Simulation summary

Formula, Symmetry, Case, measured, Method, Result
Ta₂Hf₂C₃, C2/m, compare: mixture, -, RPBE, volume in RPBE 13.62 Å³ per atom; formation energy in RPBE -0.734 eV per atom
NiYGe₃, Cmmm, compare: mixture, -, RPBE, volume in RPBE 18.78 Å³ per atom; formation energy in RPBE -0.545 eV per atom
anti-post-perovskite V₃PN, -, compare: mixture, -, RPBE, volume in RPBE 11.36 Å³ per atom; formation energy in RPBE -0.861 eV per atom
hollandite-type Ru₄KO₈, -, compare: elements, volume 11.75 Å³/atom (diffraction), RPBE, volume in RPBE 12.43 Å³ per atom; formation energy in RPBE -0.915 eV per atom; largest moment on an atom in RPBE 0.00 μB
AlPtSc₄, F-43m, compare: mixture, -, RPBE, volume in RPBE 22.03 Å³ per atom; formation energy in RPBE -0.645 eV per atom; largest moment on an atom in RPBE 0.00 μB
ScGe₂ (scandium digermanide), Cmcm, compare: mixture, -, RPBE, volume in RPBE 19.16 Å³ per atom; formation energy in RPBE -0.525 eV per atom